Calculated properties

When tetragonal ordered W$_{2.5}$Mo$_{0.5}$Al in No. 115 is calculated with EAM (force field) (remark: without LO-TO splitting), the maximum zone-center phonon frequency (no LO-TO splitting) is 307 cm-1.
When Hf2Pt2Se7Te in P3m1 is calculated with rVV10 (remark: without LO-TO splitting), the maximum zone-center phonon frequency (no LO-TO splitting) is 211 cm-1.
When tetragonal Sr$_{2}$Ag in No. 140 is calculated with vdW-DF3-opt1 (remark: without LO-TO splitting), the maximum zone-center phonon frequency (no LO-TO splitting) is 118 cm-1.
We ran r2SCAN meta-GGA on rhombohedral Na$_{3}$HgF$_{6}$ in No. 146 (remark: without LO-TO splitting) and found that its maximum zone-center phonon frequency (no LO-TO splitting) is 409 cm-1.
When monoclinic Cs$_{2}$KInBr$_{4}$ in No. 10 (at 1.5 GPa) is calculated with r2SCAN meta-GGA (remark: without LO-TO splitting), the maximum zone-center phonon frequency (no LO-TO splitting) is 133 cm-1.
We ran r2SCAN meta-GGA on t-ZrO$_{2}$ (remark: without LO-TO splitting) and found that its maximum zone-center phonon frequency (no LO-TO splitting) is 648 cm-1. In the lab, ZrO2 (P42/nmc) shows a highest zone-centre phonon of 648 cm⁻¹ (tetragonal, powder, Raman spectroscopy).
When HgAsAlSeTe3 in P1 is calculated with PET-OMAD-S (machine-learned potential) (remark: without LO-TO splitting), the maximum zone-center phonon frequency (no LO-TO splitting) is 378 cm-1.
We ran DFT-LDA on cubic CoPtGe in No. 216 (remark: without LO-TO splitting) and found that its maximum zone-center phonon frequency (no LO-TO splitting) is 272 cm-1.
We ran DFT (PBEsol) on tetragonal VW$_{2}$TiSi$_{8}$ in No. 123 (remark: without LO-TO splitting) and found that its maximum zone-center phonon frequency (no LO-TO splitting) is 424 cm-1.
When Zr2N in P42/mnm is calculated with HSE06 hybrid DFT (remark: without LO-TO splitting), the maximum zone-center phonon frequency (no LO-TO splitting) is 556 cm-1.
When delafossite YCuO2 in R-3m (+1.5% shear strain between [11-20] and [1-100]) is calculated with r2SCAN meta-GGA (remark: without LO-TO splitting), the maximum zone-center phonon frequency (no LO-TO splitting) is 678 cm-1.
We ran EAM (force field) on tetragonal AgCu$_{5}$ in No. 123 (-1.5% uniaxial strain along [110]) (remark: without LO-TO splitting) and found that its maximum zone-center phonon frequency (no LO-TO splitting) is 254 cm-1.
We ran HSE06 hybrid DFT on orthorhombic Cs$_{3}$TaS$_{2}$Se$_{2}$ in No. 42 (-2% biaxial strain in the (001) plane) (remark: without LO-TO splitting) and found that its maximum zone-center phonon frequency (no LO-TO splitting) is 438 cm-1.
When fluorite-type PtAl$_{2}$ in No. 225 (-3.6% uniaxial strain along [001]) is calculated with r2SCAN meta-GGA (remark: without LO-TO splitting), the maximum zone-center phonon frequency (no LO-TO splitting) is 334 cm-1.
We ran DFT (PBEsol) on rhombohedral ZnGePAs in No. 160 (remark: without LO-TO splitting) and found that its maximum zone-center phonon frequency (no LO-TO splitting) is 367 cm-1.
When rhombohedral ordered Cs$_{0.5}$K$_{0.5}$H in No. 160 (on the lattice of CsRbH2) is calculated with DFT (PBEsol) (remark: without LO-TO splitting), the maximum zone-center phonon frequency (no LO-TO splitting) is 696 cm-1.